## cubic CsCdCl3 in Pm-3m
r2SCAN meta-GGA results
volume per atom: 29.1 Å³/atom
observed: volume = 28.12 Å³/atom (diffraction)

## trigonal H2CdO2 in P-3m1, no. 164, -0.8% (0001) biaxial strain
PET-MAD-S 1.6+D3(BJ) (machine-learned potential) results
volume per atom: 9.7 Å³/atom
observed: unstrained H2CdO2 (Cm): volume = 9.85 Å³/atom (diffraction)

## TaRuCo2 in P4/mmm
DFT (PBEsol) results
formation energy: -0.23 eV per atom

## rhombohedral magnesium cyanamide (MgCN2) in R-3m, no. 166, +1.2% (0001) biaxial strain
MACE-MPA-0 (machine-learned potential) results
volume per atom: 11.7 Å³/atom

## wurtzite mercuric sulfide
DFT-LDA results
VRH shear modulus G: 15.80 GPa
Young's modulus (Voigt–Reuss–Hill average): 43.94 GPa
E − EZB: 3.09 meV per atom
Poisson's ratio (Hill): 0.391
longitudinal wave speed cL in a polycrystal: 3.353 km/s
S-wave velocity of the polycrystalline material: 1.420 km/s
observed: HgS (cinnabar, P3121): longitudinal speed of sound = 2.4 km/s, transverse speed of sound = 1.27 km/s

## BAlP2 in P-4m2
DFT (PBEsol) results
lowest Γ-point phonon frequency excluding acoustic modes (imaginary reported as negative): 177.2 cm^-1
lattice thermal conductivity (κxx + κyy + κzz)/3 at 300 K: 88.56 W/(m K)
lattice thermal conductivity κ⊥ (normal to c) at 300 K: 95.63 W/(m K)
c-axis phonon thermal conductivity κph at T = 300 K: 74.42 W/(m K)
average κL at 300 K (isotopically pure): 89.81 W/(m K)

## fluorite-type SrCl2 in Fm-3m, at 1.5 GPa
revPBE+D3 results
volume per atom: 28.5 Å³/atom
observed: SrCl2 (Fm-3m) at ambient pressure: volume = 28.30 Å³/atom (diffraction)

## cubic AlRh3Y in Pm-3m, no. 221
PET-OMAD-S (machine-learned potential) results
remark: without LO-TO splitting
ω_max(Γ): 519 cm^-1

## alpha-titanium
PET-OMAD-S (machine-learned potential) results
VRH shear modulus G: 47.72 GPa
Young's modulus (Voigt–Reuss–Hill average): 124.9 GPa
elastic constant C11: 174.6 GPa
elastic constant C12: 79.08 GPa
elastic constant C13: 68.99 GPa
elastic constant C33: 195.7 GPa
observed: shear modulus = 43.8 GPa (293 K, isotropic aggregate), Young's modulus = 103 GPa (298 K, wire), C11 = 160 GPa (α (hcp), single crystal, 298 K), C12 = 92 GPa (hcp), C13 = 66 GPa (single crystal), C33 = 181 GPa (α (hcp), single crystal, 298 K)

## NiCuAl in I4mm
PET-OMat-S (machine-learned potential) results
VRH shear modulus G: 39.76 GPa
Young's modulus (Voigt–Reuss–Hill average): 109.5 GPa
elastic constant C11: 159.6 GPa
elastic constant C12: 154.5 GPa
elastic constant C13: 132.3 GPa
elastic constant C33: 182.6 GPa

## Ni3Pb2S2 in R-3m
PET-OMAD-S (machine-learned potential) results
elastic constant C44: 33.95 GPa
Poisson's ratio (Hill): 0.337
longitudinal wave speed cL in a polycrystal: 3.314 km/s
S-wave velocity of the polycrystalline material: 1.644 km/s
Debye temperature from elastic constants: 212.5 K

## AlB2N2P in I-4m2
DFT (PBE) results
harmonic average of the effective mass of holes over crystal directions: 0.383 m_0

## AlB2-type MgB2 in P6/mmm
DFT (PBEsol) results
remark: doubtful
ρph(300 K) in the ab plane: 5.988 μΩ·cm
c-axis resistivity due to electron-phonon scattering at 300 K: 5.477 μΩ·cm
λe-ph: 0.600
observed: resistivity = 10 μΩ cm (AlB2 type, 300 K, clean sample), electron–phonon coupling constant = 0.89 (polycrystal, 87.7% dense, by McMillan's formula, McMillan formula with Tc = 39 K)

## beta-cristobalite-type GeO2 in I-42d
DFT (PBE) results
volume per atom: 16.8 Å³/atom
observed: GeO2 (P42/mnm): volume = 9.20 Å³/atom (diffraction)

## cubic K3CsF4 in Pm-3m, no. 221
DFT (PBEsol) results
Δn (ne − no): 0.000

## marcasite-type OsAs2
DFT (PBE) results
remark: doubtful
CBM effective mass: 0.30 m_0

## cubic Na3KCl4 in Pm-3m, no. 221
LAK results
remark: doubtful: it includes the strain energy of another functional's geometry
NaCl–KCl mixing energy (Fm-3m endmembers as reference): 58.80 meV per atom

## tetragonal ZnCa2N2 in I4/mmm, no. 139
DFT (PBE) results
CBM effective mass: 1.28 m_0

## tetragonal Zr2CN in P4/mmm, no. 123
DFT (PBE) results
volume per atom: 12.5 Å³/atom

## YScAlN3 in P3m1
DFT (PBEsol) results
volume per atom: 11.2 Å³/atom

## zinc-blende boron phosphide, +1.2% (001) biaxial strain
r2SCAN meta-GGA results
harmonic average of the effective mass of holes over crystal directions: 0.246 m_0

## rhombohedral Al2GaScN4 in R3m, no. 160
DFT (PBEsol) results
remark: without LO-TO splitting
ω_max(Γ): 750 cm^-1

## stishovite (silicon dioxide) in P4_2/mnm, no. 136, at 8 gigapascals
DFT (PBEsol) results
unit-cell parameter a: 4.153 Å
c-axis length: 2.665 Å
volumetric mass density: 4.341 g/cc
average nearest-neighbor distance: 1.757 Å
shortest bond length from Si to its first coordination sphere: 1.757 Å
first-shell Si bond distance (max.): 1.792 Å
observed: SiO2 (P42/mnm) at ambient pressure: a = 4.179, c = 2.665 Å (powder); SiO2 (stishovite, P42/mnm) at ambient pressure: density = 4.3 g/cm³ (approximate)

## hexagonal Cu3Pt in P-6m2, no. 187
EAM (force field) results
volume per atom: 12.3 Å³/atom